Formula, Space group, Case, Method, Result, experiment
Ca₂(PO₄)I, Pbcm, "gap: G0W0, wavelength: 589, thickness: 500", "an independent-particle absorption spectrum (r2SCAN, shifted to G0W0's gap)", theoretical optical absorption edge minus bandgap 0.04 eV; index of refraction at 589 nm 1.82; birefringence at 589 nm 0.035, -
RbKBi₂O₆, R3, "gap: HSE06, wavelength: 589, thickness: 500", "an independent-particle absorption spectrum (r2SCAN, shifted to HSE06's gap)", theoretical optical absorption edge minus bandgap 0.27 eV; index of refraction at 589 nm 2.06; birefringence at 589 nm 0.098, -
BaCu2S2, C2/m, "gap: HSE06, wavelength: 589, thickness: 500", "an independent-particle absorption spectrum (r2SCAN, shifted to HSE06's gap)", theoretical optical absorption edge minus bandgap 0.34 eV; spread of the absorption onset energy E_onset between polarisations 0.57 eV; abs. coeff. (589 nm) 2.02 per μm; theoretical maximum solar cell efficiency for a film 500 nm thick 19.0 %; index of refraction at 589 nm 2.85; birefringence at 589 nm 0.299, -
rhombohedral LAO, R3̄c, "gap: HSE06, wavelength: 589, thickness: 500", "an independent-particle absorption spectrum (r2SCAN, shifted to HSE06's gap)", theoretical optical absorption edge minus bandgap 0.50 eV; spread of the absorption onset energy E_onset between polarisations 0.13 eV; abs. coeff. (589 nm) 0.00 per μm; theoretical maximum solar cell efficiency for a film 500 nm thick 0.0 %; index of refraction at 589 nm 2.05; birefringence at 589 nm 0.012, "refractive index 2 (at 1240 nm, spectroscopic ellipsometry)"
BaZnBr₄, I4₁/a, "gap: HSE06, wavelength: 589, thickness: 500", "an independent-particle absorption spectrum (r2SCAN, shifted to HSE06's gap)", theoretical optical absorption edge minus bandgap 0.04 eV; index of refraction at 589 nm 1.88; birefringence at 589 nm 0.013, -
LiCd7PdRh15O32, Cm, "gap: HSE06, wavelength: 589, thickness: 500", "an independent-particle absorption spectrum (r2SCAN, shifted to HSE06's gap)", theoretical optical absorption edge minus bandgap 0.18 eV; index of refraction at 589 nm 2.85; birefringence at 589 nm 0.149, -
scheelite yttrium lithium fluoride, -, "gap: HSE06, wavelength: 589, thickness: 500", "an independent-particle absorption spectrum (r2SCAN, shifted to HSE06's gap)", theoretical optical absorption edge minus bandgap 0.02 eV; index of refraction at 589 nm 1.49; birefringence at 589 nm 0.013, "refractive index 1.46 (tetragonal, single crystal, average index)"